Computed values

r2SCAN+rVV10 gives the lanthanum nickel telluride La2Ni2Te (P63/mmc) a shear modulus G of 20 GPa and an E of 55 GPa. HSE06 predicts that ZnMnFe4O8 (F-43m) has a volume per atom of 11 Å^3/atom. DD-RSH-CAM with spin-orbit coupling gives rhombohedral yttrium oxyfluoride (R-3m) a calculated energy band gap of 8.5 eV. Measurements on YOF (R-3m) find a band gap of 7.2 eV (powder). r2SCAN gives the (001) surface of HoNbGe (P4/nmm) a vacuum work function of 2.3 eV. r2SCAN gives the intermetallic TaNb2Pd(113) surface (Cmmm) a vacuum work function of 4.3 eV. r2SCANh predicts that the magnesium cadmium beryllium sulfide Mg8Cd3BeS12 (P1) has a volume per atom of 22 Å^3/atom. r2SCAN+rVV10 gives In3GaBi4 (I-42m) a calculated energy band gap of 0.0 eV. r2SCAN+rVV10 gives the cobalt copper tin germanide Co2CuSnGe (Pmma) a calculated density of 9.00 g cm⁻³, a decomposition energy (negative if stable) of 37 meV per atom, an atomization energy per atom of 4.35 eV atom⁻¹ and a density of states at the Fermi level of 0.44 per eV per atom. r2SCAN gives a C_i center in gallium titanium nitride Ga2Ti5N3 (R-3m) a C binding energy (one added atom) of -1.90 eV, a volume occupied by a single inserted C atom of 6.9 Å³ and a Δμ_tot of the cell upon incorporation of a single C atom of 0.00 Bohr magnetons. RPBE predicts that the (210) facet of zirconium molybdenum germanide ZrMoGe (Pnma) (remark: on (210), nearest to Mo and Zr) has a DFT-RPBE N2 dissociation barrier starting from the gas-phase molecule of 0.02 eV. HSE06+D3 predicts that CdAl4Sb4S (R3m) has a volume per atom of 27 Å^3/atom. r2SCAN+rVV10 gives neodymium monotelluride (Fm-3m) a bulk modulus of 65 GPa.